crystal & symmetry & case & method & remark & E_vac − E_VBM [eV] & experimental value \\
\hline
AlGaInP3 & P3m1 & (11-20) slab, 4.0 Å film & HSE06@PBE & - & 6.1 & - \\
In3GaSe4 & Pm & sheet, 1 layer & PBE+D3(BJ) & doubtful & 6.0 & - \\
molybdenum disulphide (MoS2) & - & 2D sheet & DFT (PBEsol) & - & 6.0 & - \\
MgHgSeTe & R3m & (11-20) surface, 11.1 Å film & hybrid DFT (HSE06) & - & 5.8 & - \\
bismuth telluride (Bi2Te3) & R-3m & 2D sheet, 2 layers & PBE+D3(BJ) & - & 5.0 & Bi2Te3 (R-3m): ionisation energy 5.3 eV (photoemission threshold) \\
molybdenum sulfide selenide (MoSeS) & C2/m & 2D sheet, 1 layer & r2SCAN+rVV10 & - & 5.8 & - \\
Mg4O7Zn3 & C2/m & (100) slab, 9.5 Å film & DFT (PBE) & - & 4.4 & - \\
gallium phosphide (GaP) & - & (110) slab, 11.7 Å film & DFT (PBEsol) & - & 5.4 & ionisation energy 6.01 eV ((110) face) \\
ordered BiSbSe0.5S1.5Te & - & 2D sheet & DFT (r2SCAN) & doubtful & 6.1 & - \\
MgTe & P6422 & (10-10) surface, 14.2 Å film & HSE06@PBE & - & 6.1 & - \\
sodium zinc antimonide (NaZnSb) & P4/nmm & (100) slab, 6.6 Å film & DFT (r2SCAN) & - & 3.7 & - \\
alpha-mercuric iodide & P4_2/nmc & 2D sheet, 1 layer & DFT (LDA) & - & 5.9 & - \\